Relaxed structures from a DFT study of Ge on Ti's site in Pb2ZrTiO6 (R3m)

They can include metastable forms and reference structures, such as a clean host or a free molecule. Learned potentials proposed many of the starting structures, and made any amorphous part.

A periodic cell (GeO36Pb12Ti5Zr6, charge +2), relaxed in r2SCAN with forces of up to 0.22 eV/Å left:
60
Lattice="5.7339 -6.621 -4.7477 -2.867 8.2762 -4.7477 5.7339 6.621 4.7477" pbc="T T T"
O 4.243 2.366 -7.531
Ge 2.896 1.566 -6.358
O 4.263 0.814 -5.334
O 2.826 3.263 -5.293
O 7.168 5.81 -5.284
O 1.425 5.876 -5.282
O 5.637 -1.671 -5.185
O 4.322 5.788 -5.241
Pb 5.933 3.344 -5.02
Pb 3.061 -1.596 -4.824
O 3.696 3.282 -4.083
Zr 2.686 5.142 -3.955
Zr 5.751 0.12 -3.846
Zr 8.593 4.962 -3.839
O 6.859 4.228 -2.883
O 1.521 9.014 -2.851
O 7.138 -0.888 -2.789
O 4.158 -0.763 -2.84
O 5.643 1.869 -2.823
O 1.318 4.159 -2.781
O 3.017 6.684 -2.755
O 8.584 6.722 -2.807
O 4.236 9.139 -2.811
O 7.317 9.046 -2.667
Pb 5.964 -3.077 -2.577
Pb 2.865 1.538 -2.486
Pb 8.898 1.585 -2.47
Pb 5.859 6.637 -2.479
Pb -0.009 6.755 -2.43
Ti 2.833 -1.654 -1.497
Ti 0.051 3.37 -1.454
Ti 2.928 8.273 -1.483
Ti 8.661 -1.635 -1.44
Ti 5.88 3.233 -1.425
O 4.249 2.528 -0.607
O 5.529 4.974 -0.626
O 2.715 -0.024 -0.49
O 8.56 -0.005 -0.46
O 10.052 2.44 -0.511
O 1.362 2.48 -0.455
O 7.246 7.406 -0.539
O 1.429 7.48 -0.54
O 4.323 7.568 -0.466
O 2.846 9.949 -0.516
O 4.297 12.385 -0.504
O 7.146 2.488 -0.413
Pb 0.179 0.057 -0.156
Pb 5.95 0.095 -0.055
Pb 2.938 4.968 -0.025
Pb 5.667 9.855 -0.007
Zr 5.795 6.572 0.82
Zr 2.923 1.66 0.862
Zr 8.769 1.671 0.965
O 2.797 3.418 1.906
O 8.595 3.429 1.935
O 4.153 5.841 1.897
O 5.683 8.333 1.912
O 7.182 5.686 1.955
O 4.293 10.651 1.954
Pb 5.912 3.265 2.3

A periodic cell (GeO36Pb12Ti5Zr6, charge +2), relaxed in r2SCAN with forces of up to 0.16 eV/Å left:
60
Lattice="5.7339 -6.621 -4.7477 -2.867 8.2762 -4.7477 5.7339 6.621 4.7477" pbc="T T T"
O 4.202 2.513 -7.533
Ge 2.908 1.68 -6.322
O 4.271 0.86 -5.348
O 2.887 3.299 -5.3
O 1.387 5.873 -5.253
O 7.224 5.876 -5.271
O 5.695 -1.619 -5.245
O 4.423 5.804 -5.227
Pb 5.949 3.139 -5.053
Pb 3.045 -1.64 -4.8
Zr 2.859 5.086 -4.187
Zr 5.77 0.016 -3.862
Zr 8.639 4.904 -3.852
O 5.568 1.916 -2.91
O -1.228 4.19 -2.85
O 6.933 4.229 -2.857
O 2.949 6.745 -2.867
O 4.199 -0.79 -2.849
O 1.422 4.188 -2.786
O 8.592 6.768 -2.836
O 1.519 9.099 -2.846
O 4.223 9.169 -2.799
Pb 5.877 -3.527 -2.701
O 7.246 -0.695 -2.735
O 7.309 9.101 -2.736
Pb 8.756 1.363 -2.553
Pb 2.953 1.487 -2.58
Pb 5.968 6.581 -2.534
O 2.858 3.943 -2.444
Pb -0.058 6.574 -2.443
Ti 2.92 8.189 -1.569
Ti 2.845 -1.684 -1.536
Ti 8.687 -1.679 -1.505
Ti -0.032 3.251 -1.46
Ti 5.881 3.225 -1.443
O 2.778 0.007 -0.553
O 4.324 2.49 -0.563
O 5.555 4.98 -0.649
O 7.212 7.494 -0.586
O 8.654 0.022 -0.502
O 7.172 2.47 -0.479
O 10.055 2.529 -0.484
O 1.392 2.572 -0.458
O 1.42 7.55 -0.526
O 4.308 7.58 -0.481
O 2.8 9.973 -0.519
O 4.267 12.457 -0.545
Pb 5.742 9.729 -0.164
Pb 5.812 0.068 -0.056
Pb 2.934 4.888 -0.115
Zr 2.906 1.635 0.811
Zr 5.798 6.579 0.807
Zr 8.69 1.618 0.905
O 2.854 3.442 1.904
O 8.653 3.419 1.905
O 7.234 5.706 1.874
O 4.239 5.876 1.932
O 5.753 8.385 1.893
Pb 5.822 3.188 2.285
Pb 5.834 6.446 4.563

A periodic cell (GeO78Pb26Ti12Zr13, charge +2), relaxed in r2SCAN:
130
Lattice="11.4679 -3.3105 4.7477 8.6009 1.6552 -9.4954 2.867 8.2762 9.4954" pbc="T T T"
O 9.943 2.4 -7.564
Ge 8.636 1.533 -6.411
O 7.274 0.721 -5.351
O 10.019 0.812 -5.376
O 12.906 0.86 -5.324
O 15.784 0.859 -5.267
O 8.524 3.231 -5.311
Pb 11.668 3.25 -5.042
O 9.425 3.284 -4.133
Zr 11.482 0.071 -3.866
Zr 17.336 -0.025 -3.848
O 12.961 -0.848 -2.87
O 15.673 -0.772 -2.883
O 5.772 1.754 -2.891
O 17.146 1.754 -2.884
O 11.428 1.864 -2.892
O 12.579 4.239 -2.942
O 7.077 4.169 -2.836
O 18.765 -0.917 -2.73
Pb 14.59 1.493 -2.534
Pb 8.544 1.571 -2.494
Pb 11.543 6.679 -2.478
Ti 14.36 -1.665 -1.5
Ti 11.6 3.239 -1.475
Ti 5.762 3.352 -1.493
Ti 17.15 3.366 -1.533
O 9.963 2.593 -0.696
O 11.313 4.994 -0.672
O 2.804 -0.007 -0.555
O 14.358 0.015 -0.575
O 4.286 2.452 -0.577
O 15.78 2.472 -0.569
O 18.621 2.558 -0.598
O 17.115 4.987 -0.574
O 12.929 7.434 -0.568
O 8.588 -0.028 -0.513
O 7.119 2.491 -0.532
O 12.891 2.544 -0.471
O 10.082 7.56 -0.542
Pb 8.637 4.96 -0.07
Pb 11.506 -0.07 -0.023
Pb 17.165 -0.053 -0.036
Pb 5.767 0.071 -0.028
Pb 14.429 4.969 -0.013
Zr 8.65 1.67 0.839
Zr 19.896 1.856 0.757
Zr 11.48 6.586 0.826
Zr 14.369 1.646 0.885
Zr 2.878 1.665 0.874
O 11.439 -1.549 1.869
O 15.847 0.723 1.875
O 4.378 0.767 1.869
O 10.144 0.813 1.864
O 12.844 0.764 1.902
O 7.091 0.857 1.895
O 2.828 3.41 1.888
O 8.585 3.428 1.862
O 14.429 3.402 1.885
O 7.206 5.724 1.915
O 12.941 5.66 1.871
O 18.701 5.663 1.875
O 9.919 5.791 1.861
O 15.667 5.792 1.878
O 11.504 8.358 1.864
O 20.228 3.359 1.968
Pb 8.722 -1.661 2.31
Pb 14.426 -1.625 2.308
Pb 5.874 3.302 2.275
Pb 11.514 3.341 2.316
Pb 17.147 3.386 2.338
Pb 8.663 8.22 2.296
Pb 14.401 8.312 2.301
Ti 5.826 -0.009 3.239
Ti 11.512 0.03 3.249
Ti 8.608 4.962 3.241
Ti 14.337 5.004 3.262
Ti 20.088 4.969 3.271
O 10.054 4.146 4.147
O 12.873 -0.853 4.207
O 10.042 -0.829 4.188
O 11.45 1.639 4.208
O 5.713 1.667 4.193
O 17.129 1.669 4.206
O 7.177 4.117 4.201
O 12.94 4.086 4.185
O 18.659 4.127 4.202
O 4.331 4.207 4.167
O 15.79 4.189 4.182
O 8.551 6.617 4.181
O 14.291 6.636 4.196
O 20.042 6.641 4.204
Pb 8.628 1.649 4.686
Pb 14.376 1.717 4.695
Pb 5.799 6.577 4.704
Pb 17.262 6.661 4.715
Pb 11.537 6.753 4.664
Zr 5.707 3.3 5.628
Zr 17.217 3.332 5.642
Zr 11.457 3.378 5.613
Zr 8.632 8.269 5.608
O 7.189 2.421 6.648
O 12.895 2.362 6.635
O 9.908 2.473 6.598
O 15.612 2.516 6.609
O 5.768 5.067 6.62
O 17.233 5.108 6.63
O 7.078 7.446 6.618
O 12.802 7.478 6.628
O 11.533 5.075 6.651
O 4.364 7.367 6.654
O 10.099 7.361 6.657
Pb 11.666 0.227 6.91
Pb 14.361 5.029 7.033
Pb 8.614 4.991 7.055
Ti 14.371 1.684 8.006
Ti 5.779 6.625 7.997
Ti 11.482 6.63 7.993
O 12.917 0.806 8.937
O 14.288 3.336 8.922
O 10.092 5.714 8.941
O 7.214 5.84 8.927
O 12.933 5.818 8.92
O 15.786 5.818 8.936
O 18.688 5.855 8.918
Pb 3.013 8.23 9.343
Pb 11.533 3.496 9.415
Zr 8.638 4.989 10.391
Zr 14.381 4.962 10.37
O 12.781 4.181 11.365
O 8.662 6.738 11.391

A periodic cell (GeO36Pb12Ti5Zr6, charge +2), relaxed in HSE06 with forces of up to 0.12 eV/Å left:
60
Lattice="5.7339 -6.621 -4.7477 -2.867 8.2762 -4.7477 5.7339 6.621 4.7477" pbc="T T T"
O 4.244 2.36 -7.566
Ge 2.89 1.555 -6.364
O 4.262 0.822 -5.348
O 2.839 3.263 -5.289
O 4.308 5.809 -5.267
O 7.144 5.803 -5.284
O 1.395 5.876 -5.288
O 5.646 -1.673 -5.21
Pb 5.932 3.335 -4.992
Pb 3.056 -1.601 -4.787
O 3.676 3.313 -4.106
Zr 2.662 5.154 -3.955
Zr 5.756 0.117 -3.836
Zr 8.596 4.959 -3.837
O 4.164 -0.771 -2.858
O 6.876 4.209 -2.89
O 1.514 9.027 -2.856
O 7.139 -0.888 -2.81
O 5.651 1.857 -2.819
O 1.307 4.148 -2.801
O 2.98 6.689 -2.771
O 8.572 6.713 -2.811
O 4.246 9.122 -2.825
O 7.324 9.043 -2.68
Pb 5.998 -3.068 -2.56
Pb 2.883 1.551 -2.473
Pb 8.907 1.586 -2.437
Pb 5.86 6.636 -2.439
Pb -0.016 6.771 -2.403
Ti 2.826 -1.644 -1.491
Ti 2.928 8.273 -1.467
Ti 8.661 -1.632 -1.422
Ti 5.896 3.226 -1.411
Ti 0.059 3.379 -1.444
O 4.258 2.536 -0.615
O 5.56 4.966 -0.628
O 7.233 7.405 -0.558
O 2.729 -0.019 -0.518
O 8.582 -0.007 -0.479
O 10.053 2.447 -0.514
O 1.36 2.488 -0.477
O 1.424 7.494 -0.543
O 4.299 7.539 -0.49
O 2.856 9.944 -0.528
O 4.281 12.411 -0.523
O 7.148 2.489 -0.426
Pb 0.19 0.057 -0.118
Pb 5.952 0.098 -0.005
Pb 2.948 4.971 0.013
Pb 5.66 9.851 0.034
Zr 5.793 6.572 0.833
Zr 2.933 1.657 0.865
Zr 8.772 1.668 0.984
O 2.793 3.406 1.895
O 8.584 3.42 1.932
O 7.185 5.688 1.934
O 4.165 5.82 1.89
O 5.674 8.328 1.897
O 4.288 10.653 1.939
Pb 5.913 3.266 2.318

A periodic cell (GeO36Pb12Ti5Zr6, charge +2), relaxed in DD-RSH-CAM:
60
Lattice="5.7339 -6.621 -4.7477 -2.867 8.2762 -4.7477 5.7339 6.621 4.7477" pbc="T T T"
O 4.242 2.35 -7.58
Ge 2.882 1.551 -6.366
O 4.251 0.83 -5.358
O 2.842 3.265 -5.305
O 4.287 5.83 -5.287
O 7.128 5.777 -5.285
O 1.375 5.874 -5.296
O 5.646 -1.664 -5.23
Pb 5.933 3.323 -4.959
Pb 3.056 -1.607 -4.761
O 3.659 3.337 -4.131
Zr 2.631 5.161 -3.962
Zr 5.757 0.117 -3.831
Zr 8.591 4.961 -3.83
O 4.171 -0.777 -2.865
O 6.894 4.185 -2.88
O 1.522 9.052 -2.857
O 7.151 -0.889 -2.833
O 5.645 1.857 -2.824
O 1.292 4.144 -2.814
O 2.944 6.705 -2.793
O 8.572 6.711 -2.809
O 4.255 9.107 -2.828
O 7.33 9.037 -2.69
Pb 6.011 -3.059 -2.55
Pb 2.904 1.574 -2.453
Pb 8.924 1.582 -2.403
Pb 5.875 6.633 -2.405
Pb -0.022 6.781 -2.376
Ti 2.819 -1.64 -1.496
Ti 2.925 8.266 -1.471
Ti 8.661 -1.633 -1.412
Ti 5.903 3.217 -1.403
Ti 0.062 3.384 -1.443
O 4.268 2.533 -0.611
O 5.585 4.955 -0.625
O 7.221 7.406 -0.573
O 2.734 -0.012 -0.533
O 8.596 -0.01 -0.49
O 1.367 2.494 -0.497
O 10.055 2.457 -0.514
O 1.414 7.51 -0.547
O 4.292 7.515 -0.508
O 2.871 9.939 -0.537
O 4.266 12.426 -0.533
O 7.154 2.474 -0.435
Pb 0.197 0.058 -0.089
Pb 5.963 0.105 0.018
Pb 2.951 4.964 0.033
Pb 5.653 9.844 0.057
Zr 5.788 6.565 0.847
Zr 2.934 1.659 0.867
Zr 8.773 1.675 0.988
O 2.782 3.407 1.89
O 8.58 3.417 1.93
O 7.204 5.704 1.925
O 4.169 5.796 1.89
O 5.668 8.325 1.886
O 4.294 10.658 1.926
Pb 5.913 3.265 2.34

A periodic cell (GeO36Pb12Ti5Zr6, charge +1, net moment 1 μB), relaxed in HSE06 with forces of up to 0.13 eV/Å left:
60
Lattice="5.7339 -6.621 -4.7477 -2.867 8.2762 -4.7477 5.7339 6.621 4.7477" pbc="T T T"
O 4.188 2.401 -7.535
Ge 2.875 1.536 -6.411
O 4.259 0.756 -5.375
O 5.753 -1.68 -5.329
O 2.885 3.15 -5.334
O 4.304 5.745 -5.327
O 1.429 5.782 -5.315
O 7.156 5.812 -5.307
Pb 2.865 -1.595 -4.765
Pb 5.728 3.362 -4.721
Zr 5.716 0.057 -3.905
Zr 8.596 4.953 -3.872
Zr 2.868 5.07 -3.843
O 4.252 -0.937 -2.878
O 7.184 -0.91 -2.875
O 5.69 1.753 -2.873
O 1.397 4.038 -2.905
O 4.351 4.077 -2.881
O 7.085 4.076 -2.871
O 8.631 6.713 -2.867
O 4.24 9.048 -2.88
O 7.27 8.961 -2.855
O 1.516 9.067 -2.861
O 2.875 6.731 -2.83
Pb 5.738 -3.014 -2.493
Pb 8.617 1.651 -2.407
Pb 2.901 1.78 -2.415
Pb -0.019 6.635 -2.42
Pb 5.703 6.719 -2.423
Ti 8.62 -1.659 -1.481
Ti 2.873 -1.623 -1.466
Ti 0.011 3.309 -1.483
Ti 5.745 3.337 -1.468
Ti 2.858 8.308 -1.469
O 8.603 -0.015 -0.586
O 1.412 2.456 -0.555
O 4.296 2.475 -0.55
O 10.054 2.452 -0.568
O 5.732 4.957 -0.562
O 1.444 7.47 -0.551
O 4.311 7.476 -0.572
O 7.228 7.459 -0.606
O 2.888 9.943 -0.558
O 4.3 12.43 -0.565
O 2.842 -0.013 -0.541
O 7.135 2.454 -0.549
Pb 5.745 0.151 -0.015
Pb 2.883 4.994 0.007
Pb 5.709 9.966 0.001
Zr 2.844 1.66 0.925
Zr 8.651 1.667 0.911
Zr 5.76 6.651 0.866
O 2.847 3.42 1.869
O 8.583 3.386 1.894
O 7.244 5.728 1.878
O 4.224 5.767 1.873
O 5.712 8.373 1.877
O 4.399 10.727 1.865
Pb 5.815 3.375 2.307
Pb 5.743 6.651 4.646

A periodic cell (GeO36Pb12Ti5Zr6, charge +1, net moment 1 μB), relaxed in DD-RSH-CAM with forces of up to 0.18 eV/Å left:
60
Lattice="5.7339 -6.621 -4.7477 -2.867 8.2762 -4.7477 5.7339 6.621 4.7477" pbc="T T T"
O 4.184 2.382 -7.554
Ge 2.874 1.514 -6.42
O 4.257 0.745 -5.392
O 5.749 -1.685 -5.338
O 2.89 3.13 -5.346
O 1.435 5.796 -5.323
O 4.302 5.755 -5.332
O 7.153 5.807 -5.318
Pb 2.862 -1.598 -4.746
Pb 5.73 3.372 -4.7
Zr 5.72 0.06 -3.904
Zr 8.596 4.95 -3.873
Zr 2.865 5.088 -3.831
O 4.254 -0.933 -2.886
O 7.179 -0.915 -2.88
O 5.685 1.756 -2.883
O 1.394 4.046 -2.91
O 4.347 4.081 -2.89
O 7.081 4.077 -2.881
O 8.629 6.709 -2.877
O 7.275 8.952 -2.864
O 1.517 9.07 -2.866
O 4.239 9.057 -2.884
O 2.873 6.743 -2.829
Pb 5.735 -2.984 -2.479
Pb 8.618 1.661 -2.378
Pb 2.899 1.773 -2.386
Pb -0.02 6.64 -2.399
Pb 5.715 6.717 -2.396
Ti 8.62 -1.659 -1.478
Ti 2.875 -1.622 -1.466
Ti 0.014 3.311 -1.484
Ti 5.742 3.339 -1.471
Ti 2.859 8.307 -1.467
O 2.842 -0.012 -0.554
O 8.602 -0.018 -0.596
O 10.058 2.447 -0.577
O 1.412 2.459 -0.564
O 4.3 2.475 -0.561
O 7.132 2.456 -0.56
O 5.727 4.953 -0.568
O 7.229 7.442 -0.627
O 1.44 7.472 -0.56
O 4.311 7.48 -0.577
O 2.889 9.942 -0.564
O 4.305 12.429 -0.575
Pb 0.015 0.041 -0.076
Pb 5.746 0.168 0.003
Pb 2.884 4.987 0.031
Pb 5.703 9.962 0.027
Zr 2.842 1.659 0.934
Zr 8.656 1.668 0.92
Zr 5.758 6.647 0.874
O 2.846 3.419 1.864
O 8.597 3.389 1.889
O 7.247 5.725 1.869
O 4.222 5.762 1.869
O 5.718 8.372 1.87
O 4.396 10.718 1.856
Pb 5.806 3.373 2.332
